Computed values

Experiment gives Bi2S3 (Pnma) a volume of 25.36 Å³/atom (diffraction).
Task: estimate the DFT-PBEsol result for bismuth trisulfide (Bi$_{2}$S$_{3}$) (R-3m, No. 166).
Answer: volume 23.3 Å³ per atom

Task: estimate the MACE-MPA-0 (machine-learned potential) result for BaSrTiSnO$_{6}$ (I-4, No. 82).
Answer: volume 13.4 Å³ per atom

Q: What does PET-OMat-S (machine-learned potential) give for Ti2InCN2 (Cm) (+1% uniaxial strain along [100])?
A: The volume is 11.1 Å³ per atom.

Task: estimate the DFT (LDA) result for InGaSb$_{2}$ (P3m1, No. 156).
Answer: volume 30.3 Å³ per atom

Task: estimate the MACE-MPA-0 (machine-learned potential) result for Sr$_{2}$HfTiO$_{6}$ (P4/m, No. 83) (+0.75% biaxial strain in the (001) plane).
Answer: volume 13.2 Å³ per atom

In the lab, PtS2 (P-3m1) shows a volume of 18.26 Å³/atom (diffraction).
Task: estimate the DFT (LDA) result for PtS2 (P-3m1).
Answer: volume 16.4 Å³ per atom

In the lab, unstrained Li2SiO3 (Cmc21) shows a volume of 9.84 Å³/atom (diffraction).
Task: estimate the rev-vdW-DF2 result for dilithium metasilicate (Li$_{2}$SiO$_{3}$) (Cmc2$_{1}$, No. 36) (-1.2% biaxial strain in the (001) plane).
Answer: volume 9.8 Å³ per atom

Task: estimate the PBE+U result for Rb3CrF6 (I4/mmm).
Answer: volume 19.8 Å³ per atom

Task: estimate the MACE-MPA-0 (machine-learned potential) result for Hf2RuSiO8 (P-4m2) (at 1.5 GPa).
Answer: volume 10.5 Å³ per atom

Q: What does PBE+D3 give for CdZn$_{4}$Se$_{5}$ (I-4m2, No. 119)?
A: The volume is 24.0 Å³ per atom.

As measured, Na2GeO3 (Cmc21) has a volume of 13.83 Å³/atom (diffraction).
Task: estimate the AM05 result for Na2GeO3 (Cmc21).
Answer: volume 14.1 Å³ per atom

In the lab, PdSe2 (Pbca) shows a volume of 21.20 Å³/atom (diffraction).
Task: estimate the DFT-PBE result for PdSe2 (Pa-3).
Answer: volume 20.5 Å³ per atom

Task: estimate the PET-OMat-S+D3(BJ) (machine-learned potential) result for W$_{2}$MoSi$_{6}$ (C222, No. 21) (at 2.5 GPa).
Answer: volume 13.0 Å³ per atom

Task: estimate the SevenNet-0 (machine-learned potential) result for Sc$_{2}$AlIn$_{3}$N$_{6}$ (P1, No. 1) (at 2.5 GPa).
Answer: volume 14.3 Å³ per atom

When unstrained Pd3P (Pnma) is measured, the volume is 14.35 Å³/atom (diffraction).
Task: estimate the PET-OMAD-S (machine-learned potential) result for Pd$_{3}$P (Pnma, No. 62) (-1.6% uniaxial strain along [010]).
Answer: volume 14.1 Å³ per atom

Task: estimate the DFT (LDA) result for AgCu3Ni2Sn2 (Amm2) (at 4 GPa).
Answer: volume 13.4 Å³ per atom

Task: estimate the DFT (r2SCAN) result for Zr$_{2}$Nb$_{3}$C$_{2}$N$_{3}$ (R3m, No. 160) (at 12 GPa).
Answer: volume 11.1 Å³ per atom

Q: What does GFN1-xTB (tight binding) give for Sn$_{7}$Si (P3m1, No. 156) (+0.75% biaxial strain in the (10-10) plane)?
A: The volume is 32.8 Å³ per atom.

Task: estimate the DFT-PBEsol result for CoNiSi$_{4}$ (R-3m, No. 166) (+2% biaxial strain in the (10-10) plane).
Answer: volume 13.0 Å³ per atom

Q: What does EAM (force field) give for CoNi (R-3m, No. 166) (remark: doubtful: it relaxed to a cell whose proportions differ from the given one's by over 8%)?
A: The volume is 11.2 Å³ per atom.

Q: What does DFT (LDA) give for hafnium(IV) telluride (HfTe$_{2}$) (P-3m1, No. 164)?
A: The volume is 27.5 Å³ per atom.

Q: What does DFT-PBE give for TaNbAsP (Imm2) (-2.4% biaxial strain in the (010) plane)?
A: The volume is 16.4 Å³ per atom.

Task: estimate the PET-OMAD-S (machine-learned potential) result for Y$_{2}$Re$_{4}$SiGeC$_{2}$ (Amm2, No. 38) (at 6 GPa).
Answer: volume 15.1 Å³ per atom

Q: What does DFT-PBEsol give for GeSb2S4 (I-4m2)?
A: The volume is 22.4 Å³ per atom.

Task: estimate the optB88-vdW result for CsRbClI (P4mm, No. 99).
Answer: volume 47.5 Å³ per atom

Task: estimate the PBE+D3(BJ) result for MnPbI4 (R-3m, no. 166) ((0001) plane strained biaxially by +0.5%).
Answer: volume 36.8 Å³ per atom

Q: What does MACE-MPA-0 (machine-learned potential) give for TiSi3O8 (R-3m)?
A: The volume is 19.0 Å³ per atom.

Q: What does DFT (LDA) give for Pb$_{2}$GeSiO$_{8}$ (C2/m, No. 12)?
A: The volume is 11.0 Å³ per atom.

Q: What does DFT (LDA) give for Hf$_{3}$Nb$_{2}$C$_{5}$ (R-3m, No. 166) (+0.8% biaxial strain in the (0001) plane)?
A: The volume is 11.7 Å³ per atom.

In the lab, Ag2Se (P212121) shows a volume of 19.86 Å³/atom (290 K, diffraction).
Task: estimate the DFT-PBE result for Ag2Se (Pn-3m).
Answer: volume 31.7 Å³ per atom

Q: What does rigid-ion Morse (force field) give for GeSiO$_{4}$ (Cmmm, No. 65) (+3% biaxial strain in the (001) plane)?
A: The volume is 9.2 Å³ per atom.

Q: What does SevenNet-0 (machine-learned potential) give for Ga$_{2}$AlAs$_{3}$ (I-4m2, No. 119)?
A: The volume is 23.7 Å³ per atom.